Simulation summary

TPSS run on Zr2NbVN4 (space group P3m1) finished: theoretical E_gap = 0.0 eV
DFT-LDA run on Ti2NiSi2 (space group P4/mbm) finished: mean atomic volume = 13 Å3/atom
GGA-PBEsol run on Ni2PtTe6 (space group R-3) finished: calculated density = 8.782 g/cm3, mean nearest-neighbour distance = 2.583 Å, unit-cell edge length a = 6.766 Å, cell parameter along the c axis = 15.43 Å, average distance between Pt and its 6 nearest neighbours = 2.683 Å, average distance between Ni and its 6 nearest neighbours = 2.572 Å
HSE06 hybrid DFT run on HgZn4S4Se (space group R3m) finished: theoretical lowest direct bandgap = 1.144 eV
r2SCAN+rVV10 run on In2Ga2Se3Te (space group Cm) finished: mean atomic volume = 28 Å3/atom
r2SCAN meta-GGA run on HfTi2Au (space group P4/mmm), same cell size and shape as HfZr2Au finished: mean nearest-neighbour distance = 3.028 Å, average of the 12 shortest interatomic distances from the Ti site = 3.115 Å
DFT-LDA run on anti-CdI2-type Ti2O, [1-100] axis strained uniaxially by +1% (remark: without LO-TO splitting) finished: top zone-centre optical mode = 527 cm-1
HISS run on Cd5SSe4 (space group I-4) finished: theoretical E_gap = 2.0 eV
rSCAN run on AcAg2BSeS3 (space group P1) (remark: doubtful: it includes the strain energy of another functional's geometry) finished: energy relative to the composition-weighted average of AcAg2BS4 and AcAg2BSe4 in their I222 forms = 3.903 meV per atom
optB88-vdW run on Tl2VF6 (space group Fm-3m), [111] axis strained uniaxially by +1.6% finished: net magnetic moment μ = 0.1 μ_B/atom
PET-OMAD-S (machine-learned potential) run on BeHgZnS3 (space group Imm2) finished: mean atomic volume = 19 Å3/atom
r2SCAN meta-GGA run on Hf2MoPt (space group Fm-3m) finished: mean density of states in a window of roughly ±0.2 eV centred on E_F = 0.317 states/eV per atom, average electron speed at the Fermi level = 4.259 10⁵ m/s, ħω_p (directional average) = 3.320 eV, ρ × λ (directional average) = 22.17 10⁻¹⁶ Ω m²
HSE06 hybrid DFT run on Al2NP (space group P-4m2) finished: theoretical E_gap = 2.1 eV
r2SCAN meta-GGA run on VO (space group P4/nmm) (remark: doubtful) finished: cell parameter along the c axis = 4.385 Å
OFR2 run on MnNi5 (space group Cmmm), same cell size and shape as TaNi5 finished: net magnetic moment μ = 1.1 μ_B/atom
PBEsol+D3 run on Rb2CaZnF6 (space group Fm-3m) finished: theoretical E_gap = 5.5 eV
r2SCAN+D3(BJ)-ATM run on Cd5HgSe2Te4 (space group C2) finished: reciprocal of the direction-averaged inverse hole effective mass = 0.180 mₑ, energy relative to the composition-weighted average of Hg3SeTe2 and Cd3SeTe2 in their I-4m2 forms = 5.564 meV per atom
PET-OMat-S (machine-learned potential) run on CsAgSnCl6 (space group P312) (remark: without LO-TO splitting) finished: top zone-centre optical mode = 273 cm-1
r2SCAN+rVV10 run on HfMnAu4 (space group C2/m), +3% shear strain between [010] and [100] finished: theoretical E_gap = 0.0 eV
revM11 run on CdZnGeO4 (space group Imma) finished: theoretical lowest direct bandgap = 7.995 eV
r2SCAN-L run on Mg2Cu3P (space group R-3m) finished: formation enthalpy = -0.2 eV atom⁻¹
r2SCAN+D4 run on ZnO (space group P63mc), under biaxial strain of -1% in the (11-20) plane finished: strain-induced change in total energy = 1.333 meV per atom, mean biaxial stress (tension positive) = -1.797 GPa
SOGGA run on thortveitite-type In2Si2O7, [001] axis strained uniaxially by +2% finished: mean atomic volume = 12 Å3/atom [measured: unstrained In2Si2O7 (C2/m): volume 11.89 Å³/atom (300 K, diffraction)]
GGA-PBEsol run on CsRbBi2S4 (space group C2) finished: lowest q = 0 optical phonon frequency ν_opt (minus sign if imaginary) = 33.61 cm-1
r2SCAN meta-GGA run on BaAu2GaGe (space group I-4m2), under biaxial strain of -0.75% in the (110) plane finished: unit-cell edge length a = 4.631 Å, cell parameter along the c axis = 10.76 Å, calculated density = 9.697 g/cm3, mean nearest-neighbour distance = 2.811 Å, shortest Ge–neighbor distance in the first coordination shell = 2.627 Å, largest Ge–ligand distance in the first coordination shell = 2.627 Å
r2SCAN meta-GGA run on CrCoSe2 (space group P-31m) (remark: doubtful) finished: modulus of rigidity (Hill average) = 33.66 GPa, VRH-averaged elastic modulus E = 90.75 GPa, elastic stiffness coefficient c11 = 144.2 GPa, elastic stiffness coefficient c12 = 78.87 GPa, elastic stiffness coefficient c13 = 75.86 GPa, elastic stiffness coefficient c33 = 145.1 GPa
MS-PBEl run on Ta3Fe3Ni3Al2Ga (space group Imm2) finished: mean density of states in a window of roughly ±0.4 eV centred on E_F = 0.329 states/eV per atom, near-E_F spin polarization = 39.21 %, largest on-site spin moment = 1.353 Bohr magnetons
MACE-MPA-0 (machine-learned potential) run on Ge3Pb3C2 (space group R3m) finished: lowest q = 0 optical phonon frequency ν_opt (minus sign if imaginary) = 20.36 cm-1
PET-OMat-S (machine-learned potential) run on Ta4GaGeC2 (space group P-6m2) (remark: without LO-TO splitting) finished: top zone-centre optical mode = 652 cm-1
r2SCAN meta-GGA run on Ge5SSe3Te (space group R3m) finished: theoretical E_gap = 0.4 eV
TASK run on TlLiCd3O4 (space group Cm) finished: conduction-band effective mass = 0.59 mₑ
DSH run on TaIrSi (space group F-43m), [111] axis strained uniaxially by -3% finished: theoretical lowest direct bandgap = 1.769 eV